Q: What does PW91 give for tr6-CaSi2 (remark: doubtful: it includes the strain energy of another functional's geometry)?
A: The heat of formation is -0.39 eV atom⁻¹.
Measurements on it find a formation enthalpy of -113 kJ/mol (give or take 0.017, at 298 K, from vapour pressures by Knudsen effusion).

Q: What does DFT (PBE) give for phosphorus at the oxygen position (P(O)) (site 1 of 2) in GeSiO4 (C222_1) (1 in 16)?
A: The theoretical largest spacing between adjacent energy levels near the Fermi level is 1.570 eV and the theoretical energy gap between occupied and unoccupied states is 1.355 eV.